formula	symmetry	system	theory	remark	result	lab value
Cd3PbS4	#6	-	HSE	-	calculated widest gap near the Fermi level 1.801 eV; calculated gap between filled and empty levels 1.801 eV	-
HfZrSn2Se8	P3m1	Pb substituting for Sn (site 1 of 2), 1 in 6	DD-r²SCANH	-	calculated widest gap near the Fermi level 0.997 eV; calculated gap between filled and empty levels 0.997 eV	-
GeS2	#122	selenium atom occupying a sulfur lattice site, substituted fraction x = 1/32	HISS	-	calculated widest gap near the Fermi level 4.161 eV; calculated gap between filled and empty levels 4.161 eV	undoped GeS2 (phase not stated): band gap = 3.4 eV
NbNa3Se4	#217	neutral vacant selenium site, supercell of 32 atoms	HSE	-	calculated widest gap near the Fermi level 1.200 eV; calculated gap between filled and empty levels 0.494 eV; net spin moment of the cell 2 μB; largest spin moment on one atom 1.289 μB	-
hexagonal Li3Sb	-	neutral vacant lithium site (11-fold site), 24-atom simulation cell, +2.4% equibiaxial strain parallel to (0001)	HSE	-	calculated widest gap near the Fermi level 1.192 eV; calculated gap between filled and empty levels 0.000 eV	Li3Sb (hexagonal, P63/mmc): band gap = 1.0 eV (n-type photocathode)
ordered In0.375Ga0.625As	#42	germanium atom occupying an arsenic lattice site (next to 4 Ga), substituted fraction x = 1/16	HSE	-	calculated widest gap near the Fermi level 0.602 eV; calculated gap between filled and empty levels 0.000 eV	-
B1 ZnO	-	silver atom occupying a zinc lattice site, substituted fraction x = 1/16	r²SCAN+rVV10	-	calculated widest gap near the Fermi level 0.386 eV; calculated gap between filled and empty levels 0.000 eV	undoped ZnO (P63mc): band gap = 3.4 eV (298 K)
Na2Te2O7	Imma	Cl substituting for O (3-fold site), 1 in 28	TASK	-	calculated widest gap near the Fermi level 1.409 eV; calculated gap between filled and empty levels 0.000 eV	-
GeSiO4	I41md	-	r²SCAN	-	calculated widest gap near the Fermi level 4.017 eV; calculated gap between filled and empty levels 4.017 eV	-
BaW2O6	C2/m	K substituting for Ba, 1 in 4	HSE	-	calculated widest gap near the Fermi level 1.827 eV; calculated gap between filled and empty levels 0.000 eV	-
CdVI4	-	neutral vacant vanadium site in a sheet, supercell of 36 atoms	HSEsol	doubtful	calculated widest gap near the Fermi level 1.242 eV	-
AgBaSb	#194	-	HSE	-	calculated widest gap near the Fermi level 0.541 eV; calculated gap between filled and empty levels 0.541 eV	-
RbSn2Br5	Fmmm	K substituting for Rb, 1 in 4	DD-RSH-CAM	-	calculated widest gap near the Fermi level 3.834 eV; calculated gap between filled and empty levels 3.834 eV	undoped RbSn2Br5 (I4/mcm): optical gap = 3.2 eV (powder, optical spectroscopy)
SnIn2ZnO6	#146	neutral tin self-interstitial, supercell of 40 atoms	GGA-PBEsol	-	calculated widest gap near the Fermi level 0.471 eV; calculated gap between filled and empty levels 0.395 eV	-
Pb6STe5	#2	neutral vacant lead site (next to 2 S and 4 Te), supercell of 24 atoms	r²SCAN	-	calculated widest gap near the Fermi level 1.105 eV; calculated gap between filled and empty levels 0.000 eV	-
Ag3RbSe2	#164	-	LDA	-	calculated widest gap near the Fermi level 1.529 eV; calculated gap between filled and empty levels 1.529 eV	-
AlGaZnS4	#82	cadmium atom occupying a zinc lattice site, substituted fraction x = 1/5	HISS	-	calculated widest gap near the Fermi level 4.635 eV; calculated gap between filled and empty levels 4.635 eV	-
SnBi12O20	#197	sulfur atom occupying an oxygen lattice site (3-fold site), substituted fraction x = 1/20	r²SCAN	-	calculated widest gap near the Fermi level 2.568 eV; calculated gap between filled and empty levels 2.568 eV	undoped SnBi12O20 (I23): band gap = 2.86 eV (powder, 295 K, diffuse reflectance)
HfS2	-	two-dimensional crystal	sX-LDA	-	calculated widest gap near the Fermi level 1.485 eV; calculated gap between filled and empty levels 1.485 eV	-
CuLa2CsSe4	#63	-	HSE	-	calculated widest gap near the Fermi level 1.826 eV; calculated gap between filled and empty levels 1.826 eV	-
B6P5As	#8	sulfur atom occupying a phosphorus lattice site (site 2 of 5), substituted fraction x = 1/10	GGA-PBEsol	-	calculated widest gap near the Fermi level 0.898 eV; calculated gap between filled and empty levels 0.000 eV	-
ordered Hf0.5Ti0.5GeO4	#3	-	r²SCAN	-	calculated widest gap near the Fermi level 3.102 eV; calculated gap between filled and empty levels 3.102 eV	-
ordered CdS0.2Se0.8	#8	gallium atom occupying a cadmium lattice site (site 1 of 5), substituted fraction x = 1/15	r²SCAN	-	calculated widest gap near the Fermi level 0.984 eV; calculated gap between filled and empty levels 0.000 eV	-
SnSrO3	#20	-	r²SCAN	-	calculated widest gap near the Fermi level 2.826 eV; calculated gap between filled and empty levels 2.826 eV	SnSrO3 (Pnma): band gap = 3.9 eV (powder, 295 K, UV-Vis-NIR reflectance)
AgCd2InS4	I-42m	Al substituting for In, 1 in 5	TM	-	calculated widest gap near the Fermi level 0.925 eV; calculated gap between filled and empty levels 0.925 eV	-
α-RuP4	-	-	BLYP	-	calculated widest gap near the Fermi level 0.820 eV; calculated gap between filled and empty levels 0.820 eV	band gap = 0.38 eV (r, CdP4 type, powder, 300 to 500 K, thermal gap, twice the resistivity activation energy, resistivity vs temperature)
ordered Mg0.25Cd0.125Zn0.625O	#156	neutral zinc self-interstitial, supercell of 48 atoms	MS-PBEl	-	calculated widest gap near the Fermi level 0.706 eV; calculated gap between filled and empty levels 0.706 eV	-
ordered TiPtGe0.25Si0.75	#121	lead atom occupying a silicon lattice site (site 2 of 2), substituted fraction x = 1/6	WC	-	calculated widest gap near the Fermi level 0.840 eV; calculated gap between filled and empty levels 0.840 eV	-
Cu2ScYO4	#164	-	HSE	-	calculated widest gap near the Fermi level 3.735 eV; calculated gap between filled and empty levels 3.735 eV	-
CaI2	#166	-	HSE06+D3	-	calculated widest gap near the Fermi level 4.649 eV; calculated gap between filled and empty levels 4.649 eV	CaI2 (P-3m1): band gap = 6.0 eV
CdBeSSe	#156	neutral vacant sulfur site, supercell of 36 atoms	LDA	-	calculated widest gap near the Fermi level 0.940 eV; calculated gap between filled and empty levels 0.940 eV	-
Pb4MgS4Se	#12	arsenic atom occupying a selenium lattice site, substituted fraction x = 1/5	GGA-PBEsol	-	calculated widest gap near the Fermi level 0.355 eV; calculated gap between filled and empty levels 0.000 eV	-